Calculated properties

| formula | space group | theory | V/N [A^3/atom] | observed |
|---|---|---|---|---|
| monoclinic SrCdSb | C2/m, #12 | r2SCAN+rVV10 | 32.1 | - |
| trigonal CrSe₂ | P3̄m1, #164 | vdW-DF-cx | 19.4 | - |
| anosovite-type Ta₃N₅ | - | DFT-r2SCAN | 12.8 | volume 12.73 Å³/atom (diffraction) |
| NiAs-type PtSn | P63/mmc | r2SCAN+rVV10 | 20.1 | volume 19.78 Å³/atom (diffraction) |
| hexagonal KPb₂(CO₃)₂F | P6₃/mmc, #194 | r2SCAN+rVV10 | 13.8 | volume 14.12 Å³/atom (296 K, diffraction) |
| cubic YAl₂₆P₂₇ | F4̄3m, #216 | B3LYP | 21.4 | - |
| orthorhombic Bi₂O₃ | Pccn, #56 | DFT-HSE06 | 19.2 | volume 17.62 Å³/atom (293 K, diffraction) |
| tetragonal CuAlGeSe₄ | I4̄, #82 | B3LYP | 25.1 | - |
| orthorhombic SrAg₂In | Pnma, #62 | DFT-r2SCAN | 25.3 | - |
| triclinic Ag₁₆Ta₁₅MoO₄₈ | P1, #1 | DFT-r2SCAN | 12.1 | - |
| tetragonal Ni₃Cu | I4/mmm, #139 | DFT-r2SCAN | 10.7 | - |
| rhombohedral Ag₃NSeO₃ | R3c, #161 | DFT-HSE06 | 15.7 | - |